Co2Al3 [P-3m1] / PET-OMat-S (machine-learned potential) / V/N: 13.7 Å^3/atom
MoPt2-type VNi2 / DFT (r2SCAN) / lattice parameter a: 2.503 Å / b lattice parameter: 3.531 Å / c lattice constant: 7.537 Å / ρ: 8.394 g/cm³ / mean nearest-neighbor separation: 2.494 Å / shortest V–X distance (X in the first shell): 2.501 Å [observed: a = 2.559, b = 3.549, c = 7.641 Å (diffraction, on the paper's own axes)]
Mn2Zn3Al3 [Pmmm, orthorhombic] / PET-OMat-S (machine-learned potential) / formation enthalpy: -0.14 eV/atom
Cd3Hg2S4Se [I-4m2, tetragonal] / Stillinger-Weber (force field) / incompressibility: 60 GPa
Li2NbVSe4 [P-6m2, hexagonal] / RPA@r2SCAN (remark: doubtful: it includes the strain energy of another functional's geometry) / formation enthalpy: -1.16 eV/atom
CoPt3Ni2V3 [Imm2, orthorhombic] / DFT (PBEsol) / formation enthalpy: 0.04 eV/atom
LaAgSeSO8 [P3m1, trigonal] / G0W0+BSE (remark: doubtful) / binding energy Eb of the lowest-energy direct exciton: 1.268 eV / lowest dipole-allowed exciton energy: 4.699 eV / index of refraction at 589 nm (excitons included): 1.687
Pb4SnSTe2Se2 [C2/m] / AM05 (remark: doubtful: it includes the strain energy of another functional's geometry) / formation enthalpy: -0.46 eV/atom
AuS [P21/c] / hybrid DFT (HSE06) / theoretical energy band gap: 0.90 eV
GeBi2Se2Te2 [R-3m, rhombohedral] / PET-OMAD-S (machine-learned potential) (remark: doubtful: it relaxed to a cell whose proportions differ from the given one's by over 8%) / V/N: 27.4 Å^3/atom
TaRh2 [Cmcm, orthorhombic] / BLYP / D(E) averaged from about 0.2 eV below to about 0.2 eV above EF: 0.681 states/eV per atom
AgGaS2 [P-4m2, tetragonal] / r2SCAN0 / theoretical energy band gap: 2.86 eV [observed: AgGaS2 (chalcopyrite, I-42d): band gap 2.7 eV (298 K)]
BaPdBiO6 [P312, trigonal] / SevenNet-0 (machine-learned potential) / Voigt–Reuss–Hill shear modulus: 28.85 GPa / VRH Young's modulus: 77.02 GPa / C11: 138.2 GPa / C12: 79.10 GPa / C13: 49.84 GPa / C33: 92.48 GPa
Y2TiIr3 [P4/mmm] / DFT-LDA / D(E) averaged from about 0.2 eV below to about 0.2 eV above EF: 0.493 states/eV per atom
Fe5PtPd4 [Cmmm] / DFT-LDA / D(E) averaged from about 0.2 eV below to about 0.2 eV above EF: 0.658 states/eV per atom / spin polarization P close to the Fermi level: -54.73 % / maximum site-projected spin moment: 2.912 Bohr magnetons
AgSnBi [P-43m, cubic] / r2SCAN+SOC (remark: doubtful: it includes the strain energy of another functional's geometry) / formation enthalpy: 0.16 eV/atom
NbIr4Al [F-43m, cubic] / PBEsol+DMFT / long-time d-shell moment in the paramagnet (maximum over sites): 0.067 Bohr magnetons / largest unscreened (instantaneous) d-shell local moment: 1.747 Bohr magnetons / quasiparticle mass enhancement 1/Z: 1.023
H-type La2Si2O7, -1.5% uniaxial strain along [010] / PET-MAD-S 1.6 (machine-learned potential) / E_strained − E_unstrained: 1.383 meV per atom / uniaxial stress σ (positive in tension): -2.295 GPa
Sc2SSe2 [R3m, rhombohedral] / rev-vdW-DF2 / incompressibility: 37 GPa
AlB5N6 [P3m1, trigonal], at 3 GPa / DFT (PBEsol) / volumetric strain: -0.883 %
Li3PdGa2Al3 [P-62m] / hybrid DFT (HSE06) / lowest Γ-point phonon frequency excluding acoustic modes (imaginary reported as negative): 66.58 1/cm
alpha2-Ti3Al, +2.4% biaxial strain in the (10-10) plane / r2SCAN-L / theoretical energy band gap: 0.00 eV [observed: unstrained Ti3Al (P63/mmc): band gap 0 eV (metallic, no gap)]
Ga5B3N7P [P3m1, trigonal] / MACE-MPA-0 (machine-learned potential) (remark: doubtful: it includes the strain energy of another functional's geometry) / formation enthalpy: -0.29 eV/atom
InAl3B2N6 [P3m1, trigonal], at 10 GPa / DFT (PBEsol) / hole eff. mass (directional harmonic avg.): 0.990 m_e
BaSrGe4O6 [Amm2, orthorhombic] / rSCAN / electron effective mass: 0.34 m_e
NaMnPO5 [P-1, triclinic], +3% shear strain between [001] and [010] / DFT (PBEsol) / theoretical minimum direct band gap: 0.714 eV
NaB6C [Amm2, orthorhombic], +3% biaxial strain in the (001) plane / DFT (r2SCAN) (remark: doubtful) / hole eff. mass (directional harmonic avg.): 0.564 m_e
CsCl3 [R-3m] / RPA@r2SCAN (remark: doubtful: it includes the strain energy of another functional's geometry) / formation enthalpy: -1.14 eV/atom
eta-AuSn4 [Ccce, orthorhombic], +3% uniaxial strain along [010] / WC / theoretical energy band gap: 0.00 eV
W5Cr4 [I4/mmm] / DFT (PBEsol) / formation enthalpy: 0.08 eV/atom
TiNiCo2 [P4/mmm, tetragonal] / SevenNet-l3i5 (machine-learned potential) (remark: doubtful: it relaxed to a cell whose proportions differ from the given one's by over 8%) / lowest Γ-point phonon frequency excluding acoustic modes (imaginary reported as negative): 117.7 1/cm
Ba4CoCuSi6 [Fmm2] / DFT (r2SCAN) / net magnetization: 0.13 Bohr magnetons per atom